Simulation summary

MgAcGeBr in #166, at p = 1.5 GPa
functional: HSE06+D3(BJ)
remark: without LO-TO splitting
highest optical phonon frequency at Γ: 297 cm^-1

Ta10ZrV in #12
functional: PET-OMat-S (machine-learned potential)
remark: without LO-TO splitting
highest optical phonon frequency at Γ: 183 cm^-1

In3GaAs3Bi in #160
functional: DFT (r2SCAN)
remark: without LO-TO splitting
highest optical phonon frequency at Γ: 245 cm^-1

In2Ga4PSb5 in #156, with the lattice vectors of In2Ga4PAs5
functional: SevenNet-l3i5+D3(BJ) (machine-learned potential)
remark: without LO-TO splitting
highest optical phonon frequency at Γ: 423 cm^-1

CrAs2 in #12, +3% [001] uniaxial strain
functional: PET-OMat-S (machine-learned potential)
remark: without LO-TO splitting
highest optical phonon frequency at Γ: 332 cm^-1

CsKNaSb in #164
functional: DFT-LDA
remark: without LO-TO splitting
highest optical phonon frequency at Γ: 156 cm^-1

SrPbF6 in R-3
functional: DFT (r2SCAN)
remark: without LO-TO splitting
highest optical phonon frequency at Γ: 520 cm^-1

27R-SiC in #160, +1.5% [1-100] uniaxial strain
functional: DFT (PBEsol)
remark: without LO-TO splitting
highest optical phonon frequency at Γ: 934 cm^-1
experimental value: unstrained SiC (3-layer polytype, F-43m): highest zone-centre phonon 795 cm⁻¹ (Raman)